formula  symmetry  case  theory  remark  volume per atom [Å3/atom]  observed
C15 ZrCo2  Fd-3m  +1.6% uniaxial strain along [001]  EAM (force field)  -  14  unstrained ZrCo2 (Fd-3m): volume 13.89 Å³/atom (diffraction)
BaSrW2O8  I-4m2  -  r2SCAN+rVV10  -  18  -
Zr2As  I4/mmm  ε_[001] = -2%, uniaxial  r²SCAN  -  20  -
FePb2  Fmmm  -  PET-OMat-S (machine-learned potential)  -  23  -
stannite CdCu2SiTe4  -  (110)-plane biaxial strain: +3%  r2SCAN+D3(BJ)-ATM  -  29  -
Ir2CoNiCu2Al6  I4mm  -  AM05  -  13  -
MgBaGe  P4/nmm  -  LAK  -  30  volume 28.42 Å³/atom (diffraction)
CuHf4C2S  P-6m2  -  BEEF-vdW  -  15  -
Zn4BeSe4Te  Cm  -  r²SCAN  -  23  -
Sc3LuO6  R3  -  r2SCAN+D3(BJ)-ATM  -  12  -
Sr2GaNbO6  I4/m  -  LDA  -  12  -
Bi2Lu3SbO6  C2/m  -  SevenNet-0 (machine-learned potential)  -  18  -
Pb6S5Se  C2/m  -  r2SCAN+SOC  -  27  -
Cs5H3F2  C2/m  (001)-plane biaxial strain: +2.4%  PET-MAD-S 1.6 (machine-learned potential)  -  31  -
CoCs2ClF5  I4mm  -  HSE06  doubtful  23  -
Bi2Sr3Se6  R-3m  -  r2SCAN+D3(BJ)-ATM  -  30  -
GaInCa2P2  P4mm  3 GPa  r²SCAN  -  23  -
W5Nb2  R-3m  -  r2SCAN+SOC  -  16  -
Sn2ZrSe6  C2/m  -  rVV10  -  27  -
Al3GaN4  P3m1  10 GPa  vdW-DF3-opt2  -  10  -
Al2InZr  P4/mmm  -  LDA  -  18  -
Ni4W  I4/m  ε_[100] = +1%, uniaxial  GGA-PBEsol  -  11  unstrained Ni4W (I4/m): volume 11.67 Å³/atom (diffraction)
RbCs2AsF6  Fm-3m  ε_[110] = +0.8%, uniaxial  mBEEF  -  22  -
SrBaTe2  R-3m  -  r²SCAN  -  41  -
NbAlSr2O6  I4/m  -  BEEF-vdW  doubtful  12  -
L12 Pt3Fe  -  -  r2SCAN+rVV10  not the ground state  15  volume 14.42 Å³/atom (diffraction)
In2MgSe2Te2  P1  -  GGA-PBEsol  -  31  -
CuPt-ordered GaAlAs2  R3m  at 2 GPa  PET-OMAD-S (machine-learned potential)  -  22  -
MgZnAl  Cmcm  -  GGA-PBEsol  -  18  -
CdZnS2  P4/mmm  -  HSE06  -  19  -
antiperovskite HgMn3N  Pm-3m  -  MS2  not the ground state  13  -
Ti6Al2C  Fm-3m  -  LDA  doubtful  15  -